Computed values

As measured, CdCl2 (R-3m) has a band gap of 6.4 eV (single crystal, near-normal-incidence reflectance). CdCl2 [R-3m] was studied in HSE06, where its theoretical bandgap equals 4.92 eV.
Within HSE06, NaCl-type BaPo is found to have a theoretical bandgap of 2.06 eV.
CaAs2O6 [P-31m] was studied in r2SCAN+rVV10, where its theoretical bandgap equals 4.51 eV.
Within r2SCAN, Ca2GdTaO6 [P21/c] is found to have a theoretical bandgap of 4.30 eV.
Within r2SCAN+rVV10, breithauptite (NiSb) [P63/mmc] is found to have a theoretical bandgap of 0.00 eV.
Within HSE06, BrOTl [#59] is found to have a theoretical bandgap of 1.58 eV.
Within an optimally tuned hybrid with spin-orbit coupling, Br$_{2}$Na$_{2}$OTl$_{2}$ [#139] is found to have a theoretical bandgap of 3.55 eV.
LiDyO2 [Pnma] was studied in HSE06 (remark: 4f levels left out), where its theoretical bandgap equals 6.39 eV.
CaPtAl4Si2 [P4/mmm] was studied in r2SCAN, where its theoretical bandgap equals 0.00 eV.
Measurements on O4SnW (P213) find a band gap of 2.6 eV (β, cubic). Within PBE0, beta-O$_{4}$SnW is found to have a theoretical bandgap of 5.70 eV.
Si2O3S [Ima2] was studied in DD-r2SCANH, where its theoretical bandgap equals 8.14 eV.
Within HSE06, double perovskite Cs2NaScBr6 [Fm-3m] is found to have a theoretical bandgap of 4.54 eV.
Within r2SCAN, NbS$_{2}$Sn [#156] is found to have a theoretical bandgap of 0.00 eV.
As measured, O3TiZn (R-3) has a band gap of 3.1 eV. ecandrewsite (O$_{3}$TiZn) was studied in r2SCAN, where its theoretical bandgap equals 3.48 eV.
Within HSE06, Al$_{2}$K$_{2}$O$_{10}$Si$_{3}$ [#43] is found to have a theoretical bandgap of 6.52 eV.
Within r2SCAN, B$_{2}$Rh$_{5}$Sc$_{2}$Te [#127] is found to have a theoretical bandgap of 0.00 eV.
CGa$_{2}$Hf$_{2}$ [#164] was studied in r2SCAN, where its theoretical bandgap equals 0.00 eV.
AgLiO$_{2}$ [#127] was studied in r2SCAN, where its theoretical bandgap equals 1.23 eV.
DyIr3B2 [P6/mmm] was studied in r2SCAN (remark: 4f levels left out), where its theoretical bandgap equals 0.00 eV.
cubic double perovskite AlNbO$_{6}$Sr$_{2}$ was studied in r2SCAN+rVV10, where its theoretical bandgap equals 3.50 eV.
schafarzikite-type MgO$_{4}$Sb$_{2}$ was studied in HSE06, where its theoretical bandgap equals 3.42 eV.
Nb3SCl7 [P3m1] was studied in r2SCAN+rVV10, where its theoretical bandgap equals 1.03 eV.
Within HSE06, WO2Br2 [Pmc21] is found to have a theoretical bandgap of 2.01 eV.
Within r2SCAN+rVV10, Zr2ReNi [Fm-3m] is found to have a theoretical bandgap of 0.00 eV.